Computed values

rhombohedral AgCN (space group R3m) / r2SCAN+D3(BJ) (remark: doubtful: it relaxed to a cell whose proportions differ from the given one's by over 8%) / effective mass of electrons: 0.58 m₀
orthorhombic Co3PdNi4 (space group Pmm2) / PET-OMat-S (machine-learned potential) / lowest ω_opt(Γ) (< 0 if imaginary): 72.82 cm-1
monoclinic Bi2Sb2SeTe5 (space group Cm), +4.5% shear deformation between [100] and [010] / HSE06@PBE / theoretical smallest direct gap: 0.463 eV
Sr4Hf3O10 (space group I4/mmm) / r2SCAN / theoretical electronic band gap: 4.29 eV
ScNiAl2 (space group Cmcm), +3.6% uniaxial strain along [100] / r2SCAN / lattice constant a: 4.130 Å / lattice parameter b: 9.452 Å / cell length c: 6.548 Å / density: 4.096 g/cm^3 / nearest-neighbor distance averaged over all atoms: 2.449 Å / min. Ni–1NN distance: 2.404 Å
rhombohedral ZnRhF6 (space group R-3) / PBEsol / formation energy per atom: -1.79 eV per atom
Hg3MgS2Se2 (space group Cmm2) / HSE06 / atomic volume: 26.9 Å³ per atom
trigonal CdZn7S5Se3 (space group P3m1) / SevenNet-0 (machine-learned potential) / atomic volume: 22.2 Å³ per atom
C22H10Cl4N2 (space group P-1), at 1 GPa / r2SCAN+D3(BJ) / atomic volume: 11.3 Å³ per atom; vs expt.: C22H10Cl4N2 (P-1) at ambient pressure: volume = 12.57 Å³/atom (174 K, diffraction)
Pb2Sn6Se7S (space group Cm), -2% biaxial strain in the (010) plane / rev-vdW-DF2 / theoretical smallest direct gap: 0.517 eV
orthorhombic Hf3NbO8 (space group Cmmm) / HSE06 / mean density of states in a window of roughly ±0.4 eV centred on EF: 0.253 states/eV per atom
tetragonal UPdSb2 (space group P4/nmm) / PBEsol+D3(BJ) / net magnetization: 0.00 μB/atom
tetragonal Hf5WZn2 (space group I4/mmm) / PET-OMAD-S (machine-learned potential) / lowest ω_opt(Γ) (< 0 if imaginary): 37.26 cm-1
trigonal Al3VC2P2 (space group P-3m1) / PET-MAD-S 1.6 (machine-learned potential) (remark: without LO-TO splitting) / ω_max(Γ): 665 cm-1
orthorhombic CaIrPd (space group Imma) / PET-OMat-S (machine-learned potential) / lowest ω_opt(Γ) (< 0 if imaginary): 79.86 cm-1
Cr3Mo3Ge2 (space group R32) / MACE-MPA-0 (machine-learned potential) / formation energy per atom: -0.09 eV per atom